DFT results

Compound & Symmetry & System & Functional & Remark & Result & lab value \\
\hline
CoPdZn6 & P4/mmm & neutral Pd vacancy, 32-atom cell, from the pure elements & DFT-HSE06 & doubtful: it includes the strain energy of another functional's geometry & formation energy 1.84 eV & - \\
SnS & I4/m & (100)-oriented surface, 5.5 Å thick film & MS0 & - & electron affinity 3.63 eV & SnS (orthorhombic (GeS-type, Pnma)): electron affinity = 3.78 eV ((100) face, photoemission plus optical absorption) \\
Co5B2Si & Fmmm & - & AM05 & - & density of states within about 0.4 eV of the Fermi level 1.055 states/eV per atom; spin polarisation near the Fermi level -23.13 %; largest spin moment on one atom 0.510 μB & - \\
TiPtSi2 & Pmn21 & (010) surface, 5.6 Å film & DFT-PBEsol & - & density of states within about 0.2 eV of the Fermi level 0.738 states/eV per atom & - \\
Zr2Pt2AlBi & I-42d & - & DFT-r2SCAN & - & lattice constant a 6.367 Å; lattice constant c 12.70 Å; density 10.43 g/cm³; mean distance to the nearest neighbour 2.682 Å; mean distance from Zr to its 10 nearest neighbours 3.011 Å & - \\
Ag4Au5Cu & P2/m & - & DFT-PBEsol & - & density of states within about 0.4 eV of the Fermi level 0.265 states/eV per atom; highest zone-centre vibration of the computed cell 176.5 cm⁻¹ & - \\
KRhSe2 & P-3m1 & - & DFT (LDA) & - & calculated band gap 0.66 eV & - \\
SrY4In5 & P4/mmm & (110) surface, 10.6 Å film & MACE-MPA-0 (machine-learned potential) & - & surface energy 0.75 J/m² & - \\